Simulation summary

- YAlN₂ (No. 156), -1% isotropic strain within the (0001) plane: PBEsol bulk modulus 143 GPa
- half-Heusler ScPtSb: PET-OMAD-S (machine-learned potential) bulk modulus 110 GPa
- B2 cobalt aluminide, under 6 GPa pressure: PBEsol bulk modulus 220 GPa [experimental value: CoAl (Pm-3m) at ambient pressure: bulk modulus 162 GPa]
- ordered SnSb₀.₂₅As₀.₇₅ (No. 221): PET-OMAD-S (machine-learned potential) bulk modulus 65 GPa
- osmium ditelluride (No. 205): PET-OMAD-S (machine-learned potential) bulk modulus 132 GPa
- ordered Sc₀.₅Al₀.₅N (No. 129): PBEsol bulk modulus 224 GPa
- InAlPAs (Pmm2), -0.5% biaxial strain in the (001) plane: PBEsol bulk modulus 71 GPa
- ZrNbCN (No. 109): PBEsol bulk modulus 282 GPa
- HfZr₂C₂N (No. 156): r2SCAN bulk modulus 244 GPa
- RuCuAl₂ (No. 123): PET-OMat-S (machine-learned potential) bulk modulus 154 GPa
- ZrScCo₄Si₄ (No. 65): PBEsol bulk modulus 186 GPa
- wurtzite InN (P63mc), +3.6% biaxial strain in the (0001) plane: PBEsol bulk modulus 109 GPa [experimental value: unstrained InN (P63mc): bulk modulus 126 GPa (powder)]